Lu2Te3 (lutetium telluride) in R-3, rhombohedral, (11-20) surface plane, thickness t = 7.3 Å | HSE06 | calculated direct gap Eg,dir 1.915 eV
CsKZn2As2 (cesium potassium zinc arsenide) in P-3m1, trigonal, (11-20) surface plane, thickness t = 4.2 Å | HSE12 | calculated direct gap Eg,dir 2.045 eV
B3PAsSb in Cm | HSE06 | calculated direct gap Eg,dir 1.703 eV
Hg3ZnSe4 in I-42m | HSE06 | calculated direct gap Eg,dir 0.350 eV
Na3LuCl6 (sodium lutetium chloride) in R-3, rhombohedral, (11-20) surface plane, thickness t = 14.0 Å | HSEsol | calculated direct gap Eg,dir 5.893 eV
WN2 (tungsten nitride) in P6422, hexagonal, (10-11) surface plane, thickness t = 7.9 Å | HSE06 | calculated direct gap Eg,dir 1.294 eV
YScAu2Ge2 (yttrium scandium gold germanide) in P3m1, trigonal, (11-20) surface plane, thickness t = 4.4 Å | HSE06 (remark: doubtful) | calculated direct gap Eg,dir 0.646 eV
Al4N2PAs in P3m1, (11-20) surface, 8.8 Å film | PBEsol | calculated direct gap Eg,dir 0.989 eV
ZnSe (zinc selenide) in R3m, rhombohedral, (11-20) surface plane, thickness t = 8.0 Å | HISS | calculated direct gap Eg,dir 3.431 eV [experiment: ZnSe (F-43m): band gap 2.7 eV (p-type)]
Zr3TiS8 (zirconium titanium sulfide) in R-3m, rhombohedral, 2D sheet, 2L | GW (G0W0 from r2SCAN) | calculated direct gap Eg,dir 1.867 eV
CaNbO4 (calcium niobium oxide) in P-1, triclinic | HSE06 | calculated direct gap Eg,dir 4.789 eV
SrSnS2 (strontium tin sulfide) in P21/m, monoclinic, (001) surface plane, thickness t = 11.8 Å | HSE06 | calculated direct gap Eg,dir 0.904 eV
Rb2TeAt6 in I4/m, tetragonal, (101) surface plane, thickness t = 6.7 Å | HSE06 | calculated direct gap Eg,dir 2.129 eV
Mo2SSeTe2 in Cm, monoclinic, 2D sheet, 4L | r2SCAN | calculated direct gap Eg,dir 0.939 eV
B-Ta2O5 in C2/c, (001) surface, 13.4 Å film | HSE06 | calculated direct gap Eg,dir 4.391 eV [experiment: bulk Ta2O5 (Amm2): band gap 4.0 eV (powder, diffuse reflectance)]
MgPbSnS3 in P3m1, (11-20) surface, 5.9 Å film | HISS | calculated direct gap Eg,dir 0.921 eV